DFT results

Q: What does PBE give for ZrPbO3 [Amm2] (biaxially strained by -2% in the (001) plane)?
A: The a-axis length is 4.082 Å, the lattice constant b is 5.808 Å, the length of lattice vector c is 6.197 Å, the ρ is 7.832 g/cm3, the ⟨d_NN⟩ is 2.101 Å and the smallest first-neighbour distance of zirconium is 2.016 Å.
As measured, ZrPbO3 (Amm2) has a = 4.134, b = 5.89, c = 5.897 Å (diffraction, on the paper's own axes). As measured, unstrained ZrPbO3 (Pbam) has a density of 8.3 g/cm³.

Task: estimate the PBEsol result for BaCaTi2O6 [Fm-3m] (+2% biaxial strain in the (110) plane).
Answer: lowest optical-branch frequency at the BZ center (negative for an imaginary mode) -211.5 cm-1

Task: estimate the PBEsol result for ZnMnAsF [P3m1] (6 GPa).
Answer: a-axis length 4.149 Å, length of lattice vector c 4.668 Å, ρ 5.112 g/cm3, ⟨d_NN⟩ 2.332 Å and avg. NN distance at the Mn site (5 neighbors) 2.371 Å

Task: estimate the PBEsol result for Zn2CaPSb [Pmmm].
Answer: DOS within ~0.2 eV of E_F 0.196 states/eV per atom

Q: What does PET-OMAD-S (machine-learned potential) give for Zn2Cd4S3Se3 [P3m1] (remark: without LO-TO splitting)?
A: The top zone-centre optical mode is 316 cm-1.

Q: What does PBEsol give for Zn2MgS3 [P3m1] (biaxially strained by +3% in the (0001) plane)?
A: The calculated direct gap E_g,dir is 2.080 eV.

Task: estimate the rev-vdW-DF2 result for MoTaS3Se [P3m1] (biaxially strained by -1% in the (0001) plane).
Answer: DOS within ~0.2 eV of E_F 0.440 states/eV per atom

Q: What does HSE06 give for Ba2AsVO6 [P4/mmm] (on the lattice of Ba2SbVO6)?
A: The calculated energy band gap is 0.00 eV.

Q: What does LDA give for BiNb [I4_1md] (biaxially strained by -0.8% in the (001) plane)?
A: The volume is 22.2 Å3/atom.

Task: estimate the mBJ result for ordered Mg0.5Zn0.5O [P3m1] (biaxially strained by -3% in the (0001) plane).
Answer: hole effective mass m_h* harmonically averaged over directions 1.488 m_e

Task: estimate the MACE-MPA-0 (machine-learned potential) result for GeSi4 [R-3m].
Answer: volume 20.9 Å3/atom

Q: What does Stillinger-Weber (force field) give for ordered Hg0.5Zn0.5S0.75Se0.25 [P3m1] (remark: without LO-TO splitting)?
A: The top zone-centre optical mode is 428 cm-1.

Task: estimate the PET-OMAD-S (machine-learned potential) result for ordered ZrAs1.25P0.75 [Pm].
Answer: bulk modulus B_0 119 GPa

Task: estimate the rigid-ion Morse (force field) result for ordered Mg0.125Zn0.875O [P3m1] (-3% biaxial strain in (0001), no Poisson relaxation).
Answer: ΔE vs. the undeformed cell 24.50 meV/atom and mean in-plane stress σ_∥ (positive = tensile) -12.04 GPa

Q: What does SCAN give for In3Pt2Mg [R3m]?
A: The DOS within ~0.2 eV of E_F is 0.403 states/eV per atom.

Task: estimate the LDA result for Si5C7 [Cm] (+0.5% biaxial strain in the (010) plane).
Answer: DOS within ~0.4 eV of E_F 0.098 states/eV per atom

Q: What does GFN1-xTB (tight binding) give for GeSi5 [Imm2] (uniaxially strained by +3% along [001], zero transverse strain)?
A: The lowest optical-branch frequency at the BZ center (negative for an imaginary mode) is 103.8 cm-1.

Q: What does PBE give for ordered YSc1.5Al0.5N3 [C2/m]?
A: The G_VRH is 120.6 GPa and the E_VRH is 296.6 GPa.

Q: What does PBE give for ordered In0.75Al0.25P0.5Sb0.5 [Amm2] (at the lattice parameters of Ga3AlP2Sb2)?
A: The ⟨d_NN⟩ is 2.457 Å and the avg. NN distance at the In site (4 neighbors) is 2.577 Å.

Task: estimate the PBEsol result for Al3Ni [C2/m].
Answer: volume 13.9 Å3/atom

Task: estimate the MACE-MPA-0 (machine-learned potential) result for ordered In0.75Al0.25Sb0.75As0.25 [Pm].
Answer: volume 32.6 Å3/atom

Task: estimate the PBE result for BeCd2S2Se [P3m1].
Answer: ΔE_f -0.60 eV/atom

Q: What does PBE give for NbVO4 [P-42_1m] (without spin polarization) (remark: doubtful)?
A: The DOS within ~0.4 eV of E_F is 0.758 states/eV per atom.

Task: estimate the SevenNet-l3i5+D3(BJ) (machine-learned potential) result for β-Sn3N4 [P63/m].
Answer: lowest optical-branch frequency at the BZ center (negative for an imaginary mode) 57.34 cm-1

Q: What does BLYP give for cubic perovskite MnSrO3 (at the lattice parameters of SrVO3) (remark: doubtful)?
A: The DOS within ~0.2 eV of E_F is 0.307 states/eV per atom and the spin polarisation of the electronic states near the Fermi level is 68.24 %.

Task: estimate the PBEsol result for InCsS2 [I4/mcm].
Answer: Debye temperature from elastic constants 183.3 K

Q: What does LDA give for ordered In0.5Ga0.25Al0.25As [R3m] (-2.25% strain applied along the [0001] axis)?
A: The a-axis length is 4.149 Å, the length of lattice vector c is 39.55 Å, the ρ is 5.289 g/cm3, the ⟨d_NN⟩ is 2.478 Å, the smallest first-neighbour distance of aluminum is 2.423 Å and the longest Al–neighbour distance in the first coordination sphere is 2.491 Å.

Q: What does LDA give for ordered Ga1.5Al0.5NP [Cm]?
A: The DOS within ~0.2 eV of E_F is 0.035 states/eV per atom.

Q: What does SCAN give for a sheet of CdSnSSe (remark: doubtful)?
A: The ionization energy is 4.26 eV.

Task: estimate the PBEsol result for Co2PBi [P-6m2].
Answer: volume 14.9 Å3/atom

Q: What does PBEsol give for alpha-Ti [P6_3/mmc] (+1.5% strain applied along the [0001] axis)?
A: The lowest optical-branch frequency at the BZ center (negative for an imaginary mode) is 125.2 cm-1.

Task: estimate the PET-OMat-S (machine-learned potential) result for AlNbC2 [P4/mmm].
Answer: lowest optical-branch frequency at the BZ center (negative for an imaginary mode) 160.8 cm-1